First-principles data

InCdVBr6 in P312, on the lattice of InMnVBr6; DFT (r2SCAN); net magnetization: 0.2 μB per atom
AgLaCaSe$_3$ in P2$_1$/m; DFT (r2SCAN); heat of formation: -1.8 eV per atom
AuScS2 in R-3m; hybrid DFT (HSE06); computed band gap: 2.2 eV
Ga3AsN2 in P3m1; DFT (r2SCAN); mass density: 5.872 g/cm3; mean NN distance: 2.026 Å; length of lattice vector a: 3.434 Å; unit-cell edge length c: 8.640 Å; average of the 4 shortest interatomic distances from the N site: 2.033 Å
Ni$_4$Sr$_2$SiGe$_3$ in Amm2; MACE-MPA-0 (machine-learned potential); S-wave velocity of the polycrystalline material: 2.452 km/s; elastic-constant Debye temperature T$_D$: 310.1 K
Sn$_3$Co$_6$MnZr$_2$ in Immm; DFT (PBEsol) (remark: without LO-TO splitting); ω$_{max}$(Γ): 247 1/cm
PtPdCa$_2$ in Fm$\bar{3}$m; DFT (PBEsol); mean atomic volume: 20 Å3/atom
WNb in Cmme; PET-OMAD-S (machine-learned potential); Hill shear modulus: 69.18 GPa; VRH-averaged elastic modulus E: 187.0 GPa; Poisson's ratio (Hill): 0.352; isotropic aggregate V$_P$: 4.668 km/s; S-wave velocity of the polycrystalline material: 2.233 km/s; elastic-constant Debye temperature T$_D$: 293.3 K
In$_4$As$_3$Sb in P$\bar{4}$m2; PET-OMAD-S (machine-learned potential); heat of formation: -0.2 eV per atom
Li3VO4 in C2/m, on the lattice of Li3TaO4; hybrid DFT (HSE06); mean NN distance: 1.926 Å; average of the 6 shortest interatomic distances from the V site: 1.914 Å
AuTiZr in Imma; DFT (r2SCAN); mass density: 9.864 g/cm3; mean NN distance: 2.823 Å; length of lattice vector a: 5.263 Å; unit cell dimension b: 5.649 Å; unit-cell edge length c: 7.611 Å; average of the 12 shortest interatomic distances from the Au site: 2.951 Å
TlRb$_2$PO$_4$ in Imm2; AFQMC; cohesion energy: 4.428 eV per atom
CdAgRbTe$_2$ in I$\bar{4}$m2; DFT (PBEsol) (remark: without LO-TO splitting); ω$_{max}$(Γ): 144 1/cm
PbZrSrO$_5$ in P$\bar{1}$; BLYP; computed band gap: 1.3 eV
InNbHf in I4mm; hybrid DFT (HSE06); computed band gap: 0.0 eV
Sc2CH2 in P-3m1; PET-OMat-S (machine-learned potential); frequency of the lowest Γ-point optical mode (negative values denote imaginary frequencies): 199.0 1/cm
TiHf$_2$N$_2$ in R$\bar{3}$m; PET-OMAD-S (machine-learned potential); heat of formation: -1.6 eV per atom
WTaSe$_2$Te$_2$ in P3m1, (0001) biaxial strain, ε$_∥$ = +1%, ε$_⊥$ = 0; hybrid DFT (HSE06); density of states within about 0.2 eV of the Fermi energy: 0.388 states/eV per atom
InZnAgS$_3$ in Cm; r²SCANh; computed band gap: 1.5 eV
Cd4ZnSe2Te3 in R3m; DFT (PBEsol) (remark: without LO-TO splitting); ω$_{max}$(Γ): 215 1/cm
Al$_2$Cd$_2$O$_5$ in R3m; DFT (r2SCAN); reciprocal of the direction-averaged inverse hole effective mass: 2.638 mₑ
GeCu$_2$O$_4$ in C2/c, [100] axis strained uniaxially by +2.4%; mBEEF; maximum spin magnetic moment on a single atom: 0.688 μB; vs experiment: GeCu2O4 (I41/amd): ordered moment = 0.89 μB (for Cu, roughly, at 2 K, by neutron diffraction, on a powder)
Al$_2$GaIn$_2$P$_5$ in R3m; DFT (r2SCAN) (remark: without LO-TO splitting); ω$_{max}$(Γ): 454 1/cm
LaBaS$_2$F in P4/nmm, biaxial ε$_∥$ = +1%, (100) plane; hybrid DFT (HSE06); computed direct band gap: 1.309 eV; E$_{strain}$: 1.627 meV per atom; average of the two in-plane principal stresses (tension taken as positive): 0.991 GPa